DFT results

According to DFT (r2SCAN), a (100) film of MgY₄In₃ (about 10 Å thick ({110} on the underlying cubic axes), with Hg for the outermost In) has a calculated E_gap of 0.00 eV.
According to hybrid DFT (HSE06), the Cu₂InSn (001) surface (space group Pmmn, No. 59) (14.2 Å film) has a calculated E_gap of 0.00 eV.
At the hybrid DFT (HSE06) level, the silver thioarsenate (100) surface (space group Pmn2₁, No. 31) (3.9 Å film) shows a calculated E_gap of 2.67 eV.
According to BLYP, Ba₂IrZn₆ (space group P3̄m1, No. 164) has a calculated E_gap of 0.00 eV.
At the DFT (r2SCAN) level, the Cr₄Al (110) surface (space group I4/m, No. 87) (18.1 Å film) shows a calculated E_gap of 0.00 eV.
According to DFT (r2SCAN), LaCu₂As₂ (space group Fmmm, No. 69) has a calculated E_gap of 0.00 eV.
At the hybrid DFT (HSE06) level, the BaPdZnAl (112̄0) surface (space group R3m, No. 160) (4.4 Å film) shows a calculated E_gap of 0.00 eV.
At the DFT (PBEsol) level, the AgMnBr₃ (010) surface (space group C2/m, No. 12) (12.2 Å film) shows a calculated E_gap of 1.44 eV.
According to DFT (PBEsol), Ti3V2Al (space group Cmmm) has a calculated E_gap of 0.00 eV.
At the DFT (r2SCAN) level, the Mn₆Rh₅Pd (010) surface (space group Cmmm, No. 65) (6.4 Å film) shows a calculated E_gap of 0.00 eV.
According to HSE12s, NaRhS₂ (space group P3̄m1, No. 164) has a calculated E_gap of 2.39 eV.
At the hybrid DFT (HSE06) level, Y₄AuAl₃ (space group P4/mmm, No. 123) shows a calculated E_gap of 0.00 eV.
According to HSE12s, Hf3Rh2NiGa3 (space group P-62m) has a calculated E_gap of 0.00 eV.
At the hybrid DFT (HSE06) level, UCoP₂ (space group P4/nmm, No. 129) shows a calculated E_gap of 0.00 eV.
At the HSEsol level, the SrMgSn (001) surface (space group Pnma, No. 62) (17.5 Å film) shows a calculated E_gap of 0.31 eV.
According to hybrid DFT (HSE06), MnNi3Ga2 (space group P-3m1) has a calculated E_gap of 0.00 eV.
At the hybrid DFT (HSE06) level, the UBi₂O₆ (101̄0) surface (space group P3̄m1, No. 164) (10.0 Å film) shows a calculated E_gap of 3.10 eV.
At the DFT (r2SCAN) level, the La₃Cu (110) surface (space group P4/mmm, No. 123) (5.1 Å film) shows a calculated E_gap of 0.00 eV.
At the hybrid DFT (HSE06) level, the (11-20) surface of LiLuTe2 (space group P-3m1) (4.2 Å film) shows a calculated E_gap of 2.56 eV.
At the DFT (PBEsol) level, the YRh₃P (100) surface (space group I4mm, No. 107) (3.9 Å film) shows a calculated E_gap of 0.00 eV.
At the hybrid DFT (HSE06) level, Sc₅Ir₄Pd (space group P4/mmm, No. 123) shows a calculated E_gap of 0.00 eV.
At the r²SCAN+rVV10 level, MnIr₂Al₃ (space group P4/mmm, No. 123) shows a calculated E_gap of 0.00 eV.
At the hybrid DFT (HSE06) level, the (100) surface of Pb4SnS5 (space group I4/m) (4.6 Å film) shows a calculated E_gap of 0.82 eV. When bulk Pb0.8Sn0.2S (alloy, Pnma) is measured, the band gap is 1.22 eV (295 K, diffuse reflectance).
At the DFT (r2SCAN) level, the ScInSe₂ (112̄0) surface (space group R3m, No. 160) (7.6 Å film) shows a calculated E_gap of 0.95 eV.